First-principles data

GLLB-SC predicts that tin zirconium selenide (SnZrSe4) (I-4, no. 82) (biaxially strained by +3% in the (001) plane) has a mean electron effective mass of 0.64 electron masses. GGA-PBEsol predicts that TiCuAl (I4mm) has a volume of 14.1 Å³ per atom. GGA-PBEsol gives Mg3Pb5O8 (Imm2) a calculated band gap of 2.12 eV. GGA-PBEsol predicts that Pt3Au intermetallic (Cmmm, no. 65) has a formation energy of 0.04 eV per atom. r2SCAN+D3(BJ)-ATM+SOC predicts that NbMoSe2S2 (P3m1, no. 156) (P3m1 chemical order, 20% hetero-pairs) has a density of states within about 0.4 eV of the Fermi level of 0.386 states/eV per atom. LDA predicts that a 2D form of BiInSTe2 (remark: doubtful) has an electron affinity of 5.12 eV. Experiment gives CuCo2S4 (Fd-3m) a volume of 15.14 Å³/atom (diffraction). SevenNet-0 (machine-learned potential) gives copper cobalt sulfide (CuCo2S4) (Fd-3m, no. 227) a volume of 15.2 Å³ per atom. SevenNet-0+D3(BJ) (machine-learned potential) gives tungsten molybdenum selenide (WMoSe4) (P-6m2, no. 187) (biaxially strained by +3.6% in the (0001) plane) an energy relative to the unstrained cell of 33.49 meV/atom and a mean in-plane stress, positive in tension of 7.167 GPa. PET-OMat-S (machine-learned potential) gives lithium cobalt phosphide (LiCo6P4) (P-6m2, no. 187) a volume of 11.2 Å³ per atom. LDA gives cadmium lead arsenide (CdPbAs2) (P-4m2, no. 115) (at 4 GPa) a mean Fermi velocity of 4.413 10⁵ m/s. WC gives LaLu2ScO6 (P3m1) a formation energy of -3.65 eV per atom. GFN1-xTB (tight binding) predicts that InGaN2 (P3m1) (+2% biaxial strain in the (0001) plane) (remark: without LO-TO splitting) has a highest zone-center phonon frequency of 456 cm⁻¹. PET-OMat-S (machine-learned potential) gives Ru2RhNiAl4 intermetallic (R-3m, no. 166) (ε_[0001] = -3%, uniaxial) an energy relative to the unstrained cell of 11.91 meV/atom and a uniaxial stress, positive in tension of -10.11 GPa. SevenNet-l3i5 (machine-learned potential) predicts that Ta3CN2 (Imm2, no. 44) (Imm2 chemical order, 50% hetero-pairs) has a volume of 11.1 Å³ per atom. PET-OMat-S (machine-learned potential) predicts that Cr2CoGa intermetallic (Fm-3m, no. 225) has a volume of 12.6 Å³ per atom. GGA-PBEsol predicts that Cd3SeTe2 (P-3m1, no. 164) (at 1.5 GPa) has a change in volume of -2.304 %.